Simulation summary

Task: estimate the hybrid DFT (HSE06) result for the point defect V<sub>Si</sub><sup>0</sup> (site 2 of 7) in triclinic ordered Si<sub>3.5</sub>Ge<sub>1.5</sub>C<sub>2</sub> in P1, triclinic (28-atom cell, from the pure elements) (remark: doubtful: it includes the strain energy of another functional's geometry).
Answer: formation energy 1.36 eV

Task: estimate the DFT (r2SCAN) result for the point defect Rh<sub>Ge</sub> in tetragonal Hf<sub>3</sub>Ge<sub>2</sub> in P4/mbm, tetragonal (1 in 12).
Answer: substitution energy 0.79 eV

Q: What does WC give for the point defect Se<sub>O</sub> in tetragonal Cu<sub>6</sub>ZnO<sub>8</sub> in I4/mmm, tetragonal (1 in 16)?
A: The density of states within about 0.4 eV of the Fermi level is 0.439 states/eV per atom.

Task: estimate the hybrid DFT (HSE06) result for the point defect S<sub>Br</sub> in monoclinic Ba<sub>2</sub>HgO<sub>2</sub>Br<sub>2</sub> in C2/m, monoclinic (1 in 8).
Answer: computed widest gap near the Fermi level 2.093 eV, computed gap between filled and empty levels 2.001 eV and net spin moment of the cell 1 μB

Task: estimate the r2SCAN+D3(BJ) result for Re2SSeTe2 in P-1.
Answer: computed band gap 0.75 eV

Task: estimate the HSE06+D3 result for the point defect Br<sub>Cl</sub> (site 2 of 2) in monoclinic Ti<sub>2</sub>HgCl<sub>4</sub> in C2/m, monoclinic (25% Br).
Answer: computed widest gap near the Fermi level 0.734 eV and computed gap between filled and empty levels 0.734 eV

Q: What does MACE-MPA-0 (machine-learned potential) give for orthorhombic Cs<sub>3</sub>RbOBr<sub>2</sub> in Immm, orthorhombic?
A: The volume is 42.4 Å³ per atom.

Task: estimate the DFT (PBEsol) result for V2In in I4/mmm.
Answer: volume 15.5 Å³ per atom

Task: estimate the EAM (force field) result for a cubic TiNiCuAl(110) slab in F-43m, cubic (8.3 Å film).
Answer: surface energy 1.38 J/m²

Task: estimate the DFT (LDA) result for cubic ZrCoNiZn in F-43m, cubic.
Answer: density of states within about 0.4 eV of the Fermi level 0.745 states/eV per atom

Q: What does DFT (PBEsol) give for MgZn2HgSTe3 in Amm2?
A: The transverse speed of sound in a polycrystal is 1.746 km/s and the elastic Debye temperature is 191.2 K.

Q: What does evGW0@r2SCAN give for BeAs2 in C2/c?
A: The computed widest gap near the Fermi level is 1.067 eV and the computed gap between filled and empty levels is 1.067 eV.

Q: What does optB88-vdW give for the point defect Sn<sub>Ti</sub> (site 2 of 2) in rhombohedral Zr<sub>2</sub>Ti<sub>4</sub>NbN<sub>7</sub> in R-3m, rhombohedral (8.33% Sn)?
A: The density of states within about 0.4 eV of the Fermi level is 0.418 states/eV per atom.

Q: What does SevenNet-0 (machine-learned potential) give for tetragonal NpOSe in P4/nmm, tetragonal?
A: The volume is 17.7 Å³ per atom.
Measurements on it find a volume of 17.31 Å³/atom (100 K, diffraction).

Task: estimate the DFT (r2SCAN) result for the point defect Te<sub>Br</sub> in tetragonal Rb<sub>2</sub>CuAuCl<sub>2</sub>Br<sub>4</sub> in I4/mmm, tetragonal (1 in 12).
Answer: computed widest gap near the Fermi level 0.930 eV and computed gap between filled and empty levels 0.000 eV

Q: What does DFT (PBEsol) give for a trigonal Mg<sub>2</sub>CdHgTe<sub>4</sub>(11-20) slab in P3m1, trigonal (11.4 Å film)?
A: The ionization potential is 5.36 eV.

Task: estimate the hybrid DFT (HSE06) result for the point defect Ni<sub>Co</sub><sup>0</sup> in hexagonal LaCoNi in P-6m2, hexagonal (24-atom cell, from the pure elements) (remark: doubtful: it includes the strain energy of another functional's geometry).
Answer: formation energy -1.40 eV

Q: What does PBE0 give for the point defect Hg<sub>Ag</sub> in monoclinic K<sub>2</sub>AuAgO<sub>4</sub> in Pm, monoclinic (1 in 4)?
A: The computed widest gap near the Fermi level is 2.518 eV, the computed gap between filled and empty levels is 2.518 eV, the net spin moment of the cell is 1 μB and the largest spin moment on one atom is 0.254 μB.

Task: estimate the hybrid DFT (HSE06) result for an orthorhombic Ba<sub>5</sub>Sb<sub>4</sub>(001) slab in Cmce, orthorhombic (9.0 Å film).
Answer: mean distance to the nearest neighbour 3.294 Å, distance between the film's outermost nuclei 7.099 Å and shortest distance between two atoms 2.865 Å

Q: What does WC give for the point defect Na<sub>Mo</sub> (6-fold site) in beta′-MoO<sub>3</sub> (1 in 8)?
A: The computed widest gap near the Fermi level is 0.393 eV and the computed gap between filled and empty levels is 0.393 eV.
As measured, undoped MoO3 (Pnma) has an optical gap of 3.05 eV (approximate).

Task: estimate the DFT (PBEsol) result for a cubic PtGe<sub>2</sub>(311) slab in Fm-3m, cubic (9.0 Å film).
Answer: surface energy 1.04 J/m²

Q: What does DFT (r2SCAN) give for the point defect Zr<sub>Hf</sub> (7-fold site) in hexagonal Hf<sub>5</sub>AgSn<sub>3</sub> in P6<sub>3</sub>/mcm, hexagonal (1 in 20)?
A: The density of states within about 0.4 eV of the Fermi level is 0.640 states/eV per atom.

Q: What does DFT (PBEsol) give for the point defect Vac<sub>O</sub><sup>0</sup> (2-fold site) in trigonal CsVS<sub>2</sub>O<sub>8</sub> in P-3, trigonal (36-atom cell)?
A: The mean outward shift of the defect site's first shell of neighbours is -0.400 Å and the largest shift of a host atom is 0.635 Å.

Task: estimate the rMS-RPBEl result for a cubic MgRh<sub>4</sub>Se<sub>8</sub>(001) slab in F-43m, cubic (10.4 Å film).
Answer: work function 5.32 eV